trigonal ZnNiSb2 (#164) by r²SCAN => shear modulus 39.9 GPa, Young's modulus 104 GPa
tetragonal Ni2BaGeP (#129) by r²SCAN => shear modulus 31 GPa, Young's modulus 81 GPa
Gd3Al2CN3 (R3m) by r²SCAN => shear modulus 88 GPa, Young's modulus 217 GPa
hexagonal GST (#164) by r2SCAN+rVV10 => shear modulus 26 GPa, Young's modulus 63 GPa
cubic Co3YB (#221), non-spin-polarized by r²SCAN => shear modulus 92 GPa, Young's modulus 237 GPa
trigonal PtNa2C2 (#164) by r2SCAN+rVV10 => shear modulus 26 GPa, Young's modulus 68 GPa
hexagonal WNaN2 (#194) by r²SCAN => shear modulus 96 GPa, Young's modulus 243 GPa
cubic Au3Li (#221) by r²SCAN => shear modulus 24 GPa, Young's modulus 66 GPa
orthorhombic Mn2O4H (#26) by r²SCAN => shear modulus 65 GPa, Young's modulus 163 GPa
trigonal Rh7La2Ba2 (#164) by r²SCAN => shear modulus 19 GPa, Young's modulus 51 GPa
trigonal Be4Sc3Ge2 (#164) by r²SCAN => shear modulus 79 GPa, Young's modulus 186 GPa
monoclinic UPtO4 (#14) by r²SCAN => shear modulus 42 GPa, Young's modulus 113 GPa
cubic spinel Rh2LiO4 by r²SCAN => shear modulus 21 GPa, Young's modulus 59 GPa
cubic SnNi4Lu (#216) by r²SCAN => shear modulus 58.8 GPa, Young's modulus 157 GPa
monoclinic strontium carbonate (SrCO3) (#11) by r²SCAN => shear modulus 29 GPa, Young's modulus 75 GPa; vs experimental value: SrCO3 (Pnma): shear modulus = 31 GPa (Brillouin scattering)
cubic sodium perrhenate (NaReO4) (#216) by r²SCAN => shear modulus 2 GPa, Young's modulus 6 GPa
tetragonal Zn2Pt2K (#139) by r²SCAN => shear modulus 27 GPa, Young's modulus 72 GPa
Ni2Be2Cd (I4/mmm), no spin by r²SCAN => shear modulus 61 GPa, Young's modulus 162 GPa
orthorhombic ZrPbS3 (#62) by r²SCAN => shear modulus 36 GPa, Young's modulus 93 GPa
Y2MgHfS6 (P21/c) by r²SCAN => shear modulus 38 GPa, Young's modulus 97 GPa
trigonal UAgCaCl6 (#147) by r2SCAN+rVV10 => shear modulus 19 GPa, Young's modulus 51 GPa
monoclinic iron tetrapolyvanadate (Fe2V4O13) (#14) by r2SCAN+U => shear modulus 28.7 GPa, Young's modulus 71 GPa
orthorhombic NiCo2FeB4 (#25) by r²SCAN => shear modulus 156.8 GPa, Young's modulus 400 GPa
monoclinic InPt2Lu (#12) by r²SCAN => shear modulus 23 GPa, Young's modulus 64 GPa